{"formula": "Mg3Hg3Se4Te2", "sg": "P3m1", "case": "at 2 GPa", "xc": "SG4", "atomic volume [A^3/atom]": 28.3}
{"formula": "Ti2Rh3", "sg": "Immm", "xc": "r2SCAN", "atomic volume [A^3/atom]": 14.7}
{"formula": "ordered SnS0.5Se0.5", "sg": "P4/mmm, tetragonal", "xc": "rSCAN", "atomic volume [A^3/atom]": 25.8}
{"formula": "FeNi3", "sg": "I4/mmm, tetragonal", "xc": "PBEsol", "atomic volume [A^3/atom]": 10.6, "experiment": "FeNi3 (Pm-3m): volume = 11.14 Å³/atom (diffraction)"}
{"formula": "Cd3BePb2Se6", "sg": "P3m1, trigonal", "xc": "PBEsol", "atomic volume [A^3/atom]": 29.1}
{"formula": "Cu4CdCaO6", "sg": "Pmm2, orthorhombic", "xc": "PBEsol", "atomic volume [A^3/atom]": 11.9}
{"formula": "rhombohedral double perovskite TaBiBa2O6", "case": "uniaxial strain ε = -0.8% along [11-20]", "xc": "PBEsol", "remark": "doubtful: the cells may differ in a second way, such as a distortion that only some of them made, so their differences needn't come from the stated change", "atomic volume [A^3/atom]": 15.6}
{"formula": "Pb4MgSSe4", "sg": "I4/m, tetragonal", "case": "+0.5% equibiaxial strain in (001)", "xc": "SG4", "atomic volume [A^3/atom]": 26.5}
{"formula": "Zr4C2SO", "sg": "R-3m, rhombohedral", "xc": "SG4", "atomic volume [A^3/atom]": 13.7}
{"formula": "Pd3Cu3Ga2", "sg": "Pmmm", "xc": "LDA", "atomic volume [A^3/atom]": 12.8}
{"formula": "ordered Ta2.5Nb0.5S4", "sg": "Pm, monoclinic", "xc": "PBEsol", "atomic volume [A^3/atom]": 18.7}
{"formula": "Ti2Cr", "sg": "I4/mmm", "xc": "PBEsol", "atomic volume [A^3/atom]": 14.6}
{"formula": "SnNa2MgTe4", "sg": "I-4, tetragonal", "xc": "r2SCAN", "remark": "doubtful: it relaxed to a cell whose proportions differ from the given one's by over 8%", "atomic volume [A^3/atom]": 37.6}
{"formula": "Al4Ga4Se7S", "sg": "P3m1, trigonal", "case": "P = 3 GPa", "xc": "HSE06+D3", "atomic volume [A^3/atom]": 22.6}
{"formula": "AuW2", "sg": "C2/m, monoclinic", "xc": "PBEsol", "atomic volume [A^3/atom]": 16.1}
{"formula": "Zr3Mg5", "sg": "I4/mmm, tetragonal", "xc": "EAM (force field)", "atomic volume [A^3/atom]": 21.3}